Calculated properties

We ran r2SCAN meta-GGA on La5PSi3 in No. 193 and found that its mean energy of the filled phosphorus 3p states measured from the Fermi level is -2.33 eV.
When Fe3Ge2Mn3 in No. 187 is calculated with r2SCAN meta-GGA, the L* (CIELAB colour) is 78, the CIE a* is 0.00, the CIELAB b* is 5 and the CIELAB chroma C* is 5.
We ran r2SCAN meta-GGA on Au2SrZn3 in No. 191 and found that its 4d-projected local density of states at the Fermi level per eV per strontium atom is 0.64, its 5d-projected local density of states at the Fermi level per eV per gold atom is 0.067 and its 3d-projected local density of states at the Fermi level per eV per zinc atom is 0.007.
When Al2CoZr6 in No. 189 is calculated with r2SCAN meta-GGA, the mean atoms-in-molecules (AIM) charge on Zr is 0.85 e, the mean atoms-in-molecules (AIM) charge on Co is -2.12 e and the mean atoms-in-molecules (AIM) charge on Al is -1.49 e.
When MnO24P6Sn2Ti3 in No. 146 is calculated with r2SCAN+U, the magnetisation μ0M is 0.12 T.
We ran r2SCAN meta-GGA on FeRh4TiZn2 in No. 123 and found that its minimum iron–rhodium bond distance d_min is 2.59 Å, its minimum rhodium–zinc bond distance d_min is 2.59 Å and its minimum titanium–rhodium bond distance d_min is 2.61 Å.
We ran r2SCAN+rVV10 shifted to the HSE06 gap on K2SiS4 in C2/m and found that its photon energy hν at the 1 per micron onset of direct absorption is 3.95 eV, its calculated absorption edge offset above Eg is 0.54 eV, its photon energy hν at the 10 per micron onset of direct absorption is 4.14 eV, its direct optical absorption coefficient α at λ = 589 nm is 0.00 per μm and its ideal solar cell efficiency for a 0.5 μm thick absorber with direct absorption only is 0.2 %.
When GeO3Sr in No. 148 is calculated with HSE06 hybrid DFT, the calculated smallest direct gap is 5.66 eV and the calculated band gap including spin-orbit coupling is 5.29 eV. Experiment gives GeO3Sr (cubic perovskite, Pm-3m) a smallest direct gap of 3.5 eV and a band gap of 2.7 eV.
We ran r2SCAN meta-GGA on Ca3Cu5Ga6 in Pmmn and found that its heat of formation is -0.3 eV per atom.
When Al2Au2La in No. 139 is calculated with r2SCAN meta-GGA, the bulk resistivity times mean free path along the axis where the product is largest is 20.7 ×10⁻¹⁶ Ω m².
When LaSe2Sr in No. 166 is calculated with r2SCAN+rVV10, the interband contribution to ε2 at 0.5 eV is 1.5, the interband contribution to ε2 at 0.75 eV is 8.5, the interband contribution to ε2 at 1 eV is 2.4, the interband contribution to ε2 at 1.25 eV is 1.3, the interband contribution to ε2 at 1.5 eV is 1.1 and the interband contribution to ε2 at 2 eV is 1.7.
We ran HSE06 hybrid DFT on CoF2S6 in No. 2 and found that its calculated smallest direct gap is 2.61 eV.
We ran r2SCAN meta-GGA on NiTe4V2 in No. 12 and found that its absolute value of the nuclear quadrupole coupling constant of vanadium is 2.07 MHz and its V NQR frequency ν_NQR (highest line) is 0.439 MHz.
We ran r2SCAN meta-GGA on Mo4V3 in No. 148 and found that its intraband plasma frequency is 7.00 eV, its RMS Fermi velocity is 7.01 ×10⁵ m/s, its electrical resistivity times electron MFP is 7.34 ×10⁻¹⁶ Ω m², its ωp,min is 6.84 eV, its maximum plasma energy ħω_p is 7.32 eV and its product of bulk resistivity and mean free path (ρ0λ) along the optimal axis is 6.75 ×10⁻¹⁶ Ω m².
We ran r2SCAN+U+rVV10 on Cs3I9Mo2 in No. 194 and found that its minimum molybdenum–iodine bond distance d_min is 2.78 Å and its minimum cesium–iodine bond distance d_min is 3.96 Å.
We ran r2SCAN meta-GGA on AlAsN2Ti4 in No. 187 and found that its minimum titanium–nitrogen bond distance d_min is 2.09 Å, its minimum titanium–arsenic bond distance d_min is 2.57 Å and its minimum titanium–aluminum bond distance d_min is 2.84 Å.
We ran r2SCAN meta-GGA on As2Ca2Fe2N in No. 12 and found that its largest magnetic moment from the spin density integrated over an atomic sphere is 2.68 μB.
We ran r2SCAN meta-GGA on Al3C3Gd in No. 194 and found that its interband contribution to ε2 at 0.5 eV is 0.61, its interband contribution to ε2 at 0.75 eV is 0.48, its interband contribution to ε2 at 1 eV is 2.1, its interband contribution to ε2 at 1.25 eV is 3.7, its interband contribution to ε2 at 1.5 eV is 4.8 and its interband contribution to ε2 at 2 eV is 5.8.
When AlMo6V5 in No. 65 is calculated with r2SCAN meta-GGA, the 3d-projected local density of states at the Fermi level per eV per vanadium atom is 0.98, the 4d-projected local density of states at the Fermi level per eV per molybdenum atom is 0.56 and the 3p-projected local density of states at the Fermi level per eV per aluminum atom is 0.27.
We ran r2SCAN+rVV10 on AgCl6HRb2 in No. 14 and found that its formation energy relative to the convex hull is 39 meV/atom, its cohesive energy per atom is 2.77 eV per atom and its volumetric mass density is 3.12 g/cc.
We ran HSE06 hybrid DFT on F8SrTl2 in No. 12 and found that its calculated bandgap energy is 4.3 eV.
We ran r2SCAN meta-GGA on GaTi3 in No. 223 and found that its largest magnetic moment from the spin density integrated over an atomic sphere is 0.45 μB.
We ran r2SCAN meta-GGA on Cu2Sr in No. 12 and found that its unscreened free-carrier plasma energy ħω_p is 4.36 eV, its minimum unscreened ħω_p over polarizations is 3.17 eV, its lowest volume plasmon energy Ep is 7.33 eV, its plasmonic quality factor −ε1/ε2 at 633 nm is 0.65, its solar absorptance of an opaque sample is 37 % and its visible transmittance T_vis at a film thickness of 10 nm is 39 %.
We ran r2SCAN meta-GGA on C2GaSV4 in No. 187 and found that its elastic modulus c11 is 348 GPa, its elastic modulus c12 is 87.9 GPa, its elastic modulus c13 is 139 GPa, its elastic modulus c33 is 319 GPa and its elastic modulus c44 is 153 GPa.